Computed values

| formula | space group | system | method | remark | ω_max(Γ) [cm-1] | experimental value |
|---|---|---|---|---|---|---|
| rock salt lithium fluoride | - | - | PBEsol | without LO-TO splitting | 315 | highest zone-centre phonon = 305.2 cm⁻¹ |
| Ba2Mg3Al | R-3m | - | PBEsol | without LO-TO splitting | 236 | - |
| SrPbS2O8 | P-3m1 | - | r2SCAN | without LO-TO splitting | 1193 | - |
| tantalum nitride | P-62m | -1.6% biaxial strain in the (0001) plane | r2SCAN | without LO-TO splitting | 736 | - |
| CsVS2 | C2/c | -3% uniaxial strain along [010], other dimensions held | SevenNet-l3i5 (machine-learned potential) | without LO-TO splitting | 453 | - |
| Ag2ZnSnTe4 | I-4 | +0.75% biaxial strain in the (001) plane | PBEsol | without LO-TO splitting | 176 | - |
| Sr4Zn | I4/m | - | PET-OMAD-S (machine-learned potential) | without LO-TO splitting | 108 | - |
| A15 Mo3Sn | Pm-3n | +1.6% biaxial strain in the (110) plane, other dimensions held | PET-MAD-S 1.6 (machine-learned potential) | without LO-TO splitting | 224 | - |
| titanium trisulfide | Cmcm | +0.75% biaxial strain in the (010) plane | PET-MAD-S 1.6+D3(BJ) (machine-learned potential) | without LO-TO splitting | 574 | unstrained TiS3 (P21/m): highest zone-centre phonon = 562 cm⁻¹ (298 K, Ag mode, Raman) |
| Al5N2P2As | Imm2 | on the lattice of Ga5N2P2As | PBEsol | without LO-TO splitting | 561 | - |
| MgBeSn2P2As2 | P1 | +3% biaxial strain in the (001) plane | HSE06 | without LO-TO splitting | 496 | - |
| Zr6C2O | P-31m | - | MACE-MPA-0 (machine-learned potential) | without LO-TO splitting | 515 | - |
| MoW3 | Immm | +2% biaxial strain in the (010) plane | EAM (force field) | without LO-TO splitting | 240 | - |
| ordered Ga0.25Sc0.5Al0.25N | Pmmm | - | HSE06 | without LO-TO splitting | 730 | - |
| LaRh2Li4 | I4/mmm | - | HSE06 | without LO-TO splitting | 491 | - |
| ordered ZnSe0.75Te0.25 | R3m | - | r2SCAN | without LO-TO splitting | 235 | - |
| Cd2Hg4STe5 | P3m1 | +1% uniaxial strain along [1-100] | PBEsol | without LO-TO splitting | 260 | - |
| AgNi | Pm-3m | - | r2SCAN | without LO-TO splitting | 217 | - |
| YTeBr | Pmmn | +2% biaxial strain in the (001) plane, other dimensions held | LDA | without LO-TO splitting | 198 | - |
| VTaGe4 | C2/m | at 20 GPa | r2SCAN | without LO-TO splitting | 306 | - |
| MgHfN2 | I4_1/amd | - | r2SCAN | without LO-TO splitting | 576 | - |
| SrCa4CdS6 | C2/m | - | HISS+SOC | without LO-TO splitting | 279 | - |
| Ca5OSe4 | I-4m2 | - | PBEsol | without LO-TO splitting | 315 | - |
| Sc2InC | R-3m | - | HSE06 | without LO-TO splitting | 522 | - |